Computed values

Q: What does DFT-PBEsol give for Sr4Sb2O (I4mm) ((001)-plane biaxial strain: +1.2%) (remark: without LO-TO splitting)?
A: The highest Γ-point phonon frequency is 278 cm^-1.

Task: estimate the r2SCAN+D3(BJ) result for GaSbOS2 (P4/nmm) (remark: without LO-TO splitting).
Answer: highest Γ-point phonon frequency 574 cm^-1

Task: estimate the PET-OMAD-S+D3(BJ) (machine-learned potential) result for CdSbBr (P21/m) (on the lattice of CdSbI) (remark: without LO-TO splitting).
Answer: highest Γ-point phonon frequency 186 cm^-1

Task: estimate the DFT-r2SCAN result for Ir3Ga2Al (P4/mmm) ((001)-plane biaxial strain: +1.5%) (remark: without LO-TO splitting).
Answer: highest Γ-point phonon frequency 355 cm^-1

Task: estimate the PET-OMat-S (machine-learned potential) result for Ti2CuAl (P4/mmm) (remark: without LO-TO splitting).
Answer: highest Γ-point phonon frequency 353 cm^-1

Task: estimate the SevenNet-0 (machine-learned potential) result for Y2H2O2SeS (Pm) (remark: without LO-TO splitting).
Answer: highest Γ-point phonon frequency 3261 cm^-1

Q: What does DFT-HSE06 give for ZnInSn (P4/nmm) (remark: doubtful: it relaxed to a cell whose proportions differ from the given one's by over 8%; without LO-TO splitting)?
A: The highest Γ-point phonon frequency is 143 cm^-1.

Task: estimate the HSE06+D3(BJ) result for ZnPSe2S (P-1) (remark: without LO-TO splitting).
Answer: highest Γ-point phonon frequency 575 cm^-1

Task: estimate the DFT-HSE06 result for CuAlTe2 (R3m) (remark: without LO-TO splitting).
Answer: highest Γ-point phonon frequency 386 cm^-1

Q: What does DFT-HSE06 give for LaScSe2 (P4/mmm) (remark: without LO-TO splitting)?
A: The highest Γ-point phonon frequency is 226 cm^-1.

Task: estimate the DFT-HSE06 result for BaSrCrTaO6 (F-43m) (at 4 GPa) (remark: not the ground state; without LO-TO splitting).
Answer: highest Γ-point phonon frequency 872 cm^-1

Task: estimate the HSEsol result for Ca3GaO (Pm-3m) ((001)-plane biaxial strain: -1.6%) (remark: without LO-TO splitting).
Answer: highest Γ-point phonon frequency 340 cm^-1

Task: estimate the HISS result for YTiGe (P4/nmm) (remark: without LO-TO splitting).
Answer: highest Γ-point phonon frequency 272 cm^-1

Task: estimate the DFT-PBEsol result for Al7P2As3Sb2 (R3m) (remark: without LO-TO splitting).
Answer: highest Γ-point phonon frequency 435 cm^-1

Task: estimate the DFT (LDA) result for HgAlSBr (P3m1) (remark: without LO-TO splitting).
Answer: highest Γ-point phonon frequency 513 cm^-1

Q: What does WC give for YAuF6 (R-3) (remark: doubtful: it relaxed to a cell whose proportions differ from the given one's by over 8%; without LO-TO splitting)?
A: The highest Γ-point phonon frequency is 534 cm^-1.

Task: estimate the r2SCAN+D3(BJ) result for TeO2 (C2/c) (remark: without LO-TO splitting).
Answer: highest Γ-point phonon frequency 704 cm^-1
Experimentally, TeO2 (P41212) has a highest zone-centre phonon of 786 cm⁻¹ (at 85 K, by Raman scattering, on a single crystal).

Task: estimate the DFT-r2SCAN result for BaRuAs (P4/nmm) ((001)-plane biaxial strain: -1%) (remark: without LO-TO splitting).
Answer: highest Γ-point phonon frequency 271 cm^-1

Q: What does PET-OMat-S (machine-learned potential) give for ZrTiCu (I4mm) (remark: without LO-TO splitting)?
A: The highest Γ-point phonon frequency is 259 cm^-1.

Q: What does DFT-HSE06 give for GaB4P4Sb (Imm2) (remark: without LO-TO splitting)?
A: The highest Γ-point phonon frequency is 762 cm^-1.

Q: What does DFT-PBEsol give for Cs2SrCaI6 (Fm-3m) (remark: without LO-TO splitting)?
A: The highest Γ-point phonon frequency is 186 cm^-1.

Task: estimate the DFT-PBEsol result for CaMn2O5 (Pmmn) (remark: without LO-TO splitting).
Answer: highest Γ-point phonon frequency 776 cm^-1

Q: What does PET-OMat-S (machine-learned potential) give for Zr7Mo (P4/mmm) (remark: without LO-TO splitting)?
A: The highest Γ-point phonon frequency is 178 cm^-1.

Q: What does DFT-r2SCAN give for Zn2Sn2As3Sb (C2) (remark: without LO-TO splitting)?
A: The highest Γ-point phonon frequency is 231 cm^-1.